Computed values

Q: What does PET-OMat-S (machine-learned potential) give for Hf2Nb3N5 (R-3m) (remark: without LO-TO splitting)?
A: The ω_max(Γ) is 532 cm-1.

Q: What does MACE-MPA-0 (machine-learned potential) give for KBiHf2Se6 (P4/mmm) (remark: without LO-TO splitting)?
A: The ω_max(Γ) is 238 cm-1.

Q: What does SevenNet-0 (machine-learned potential) give for Zr2NSe (R-3m) (remark: without LO-TO splitting)?
A: The ω_max(Γ) is 363 cm-1.

Q: What does GFN1-xTB (tight binding) give for B3 AlP (remark: without LO-TO splitting)?
A: The ω_max(Γ) is 369 cm-1.
Measurements on it find a zone-centre TO phonon of 54.6 meV (300 K).

Task: estimate the PET-OMat-S (machine-learned potential) result for RuNiTi2 (P4/mmm) (remark: without LO-TO splitting).
Answer: ω_max(Γ) 333 cm-1

Task: estimate the DFT (PBEsol) result for MgAlCH (P4/mmm) (+1.5% uniaxial strain along [110], other dimensions held) (remark: without LO-TO splitting).
Answer: ω_max(Γ) 909 cm-1

Q: What does DFT (PBE) give for CeRu2Si2 (I4/mmm) (-1.5% biaxial strain in the (001) plane) (remark: without LO-TO splitting)?
A: The ω_max(Γ) is 396 cm-1.

Q: What does DFT (PBE) give for SiGe (Pmma) (remark: without LO-TO splitting)?
A: The ω_max(Γ) is 467 cm-1.
Experimentally, Si0.5Ge0.5 (diamond-type random alloy, Fd-3m) has a highest zone-centre phonon of 490 cm⁻¹ (film, 300 K, Raman scattering).

Q: What does DFT (PBEsol) give for B2 TaRu (Pm-3m) (remark: without LO-TO splitting)?
A: The ω_max(Γ) is 145 cm-1.

Task: estimate the PET-OMat-S (machine-learned potential) result for FeCoPtNi (Pmmm) (remark: without LO-TO splitting).
Answer: ω_max(Γ) 239 cm-1

Task: estimate the PBE+D3(BJ) result for WMoS2Se2 (P-6m2) (-3% biaxial strain in the (0001) plane) (remark: without LO-TO splitting).
Answer: ω_max(Γ) 438 cm-1

Q: What does MACE-MPA-0 (machine-learned potential) give for AlGaMgSe4 (R3m) (remark: without LO-TO splitting)?
A: The ω_max(Γ) is 340 cm-1.

Q: What does DFT (PBEsol) give for rhombohedral LaAlO3 (R-3c) (+2% biaxial strain in the (11-20) plane) (remark: without LO-TO splitting)?
A: The ω_max(Γ) is 724 cm-1.

Q: What does DFT-LDA give for InGaN2 (P-4m2) (+1% biaxial strain in the (001) plane) (remark: without LO-TO splitting)?
A: The ω_max(Γ) is 615 cm-1.

Task: estimate the DFT (PBE) result for chalcopyrite MgSiN2 (I-42d) (at 2.5 GPa) (remark: without LO-TO splitting).
Answer: ω_max(Γ) 862 cm-1
Experiment gives MgSiN2 (wurtzite-derived orthorhombic, Pna21) at ambient pressure a highest zone-centre phonon of 1026 cm⁻¹ (powder, Raman).

Q: What does MACE-MPA-0 (machine-learned potential) give for LaBiAl2O6 (P4/mmm) (remark: without LO-TO splitting)?
A: The ω_max(Γ) is 650 cm-1.

Q: What does PET-MAD-S 1.6 (machine-learned potential) give for CdHgAsI (R3m) (remark: without LO-TO splitting)?
A: The ω_max(Γ) is 206 cm-1.

Q: What does MACE-MPA-0 (machine-learned potential) give for Ni6Al2BiSb (Pmm2) (remark: without LO-TO splitting)?
A: The ω_max(Γ) is 296 cm-1.

Task: estimate the r2SCAN+rVV10 result for In3GaSe3S (P3m1) (remark: without LO-TO splitting).
Answer: ω_max(Γ) 284 cm-1

Q: What does PET-MAD-S 1.6 (machine-learned potential) give for Hg6S3Se2Te (P3m1) (remark: without LO-TO splitting)?
A: The ω_max(Γ) is 263 cm-1.

Q: What does DFT (PBEsol) give for TlAsI4 (Cmmm) (on the lattice of TlSbI4) (remark: without LO-TO splitting)?
A: The ω_max(Γ) is 162 cm-1.

Q: What does PBEsol+D3(BJ) give for Mg2SSe (R-3m) (+2.4% biaxial strain in the (11-20) plane) (remark: without LO-TO splitting)?
A: The ω_max(Γ) is 353 cm-1.

Task: estimate the SevenNet-0 (machine-learned potential) result for CaTiO2Te (P3m1) (+4.5% shear strain between [0001] and [1-100]) (remark: without LO-TO splitting).
Answer: ω_max(Γ) 528 cm-1

Task: estimate the MACE-MPA-0 (machine-learned potential) result for Hg2SSe (P-4m2) (+0.5% biaxial strain in the (001) plane) (remark: without LO-TO splitting).
Answer: ω_max(Γ) 200 cm-1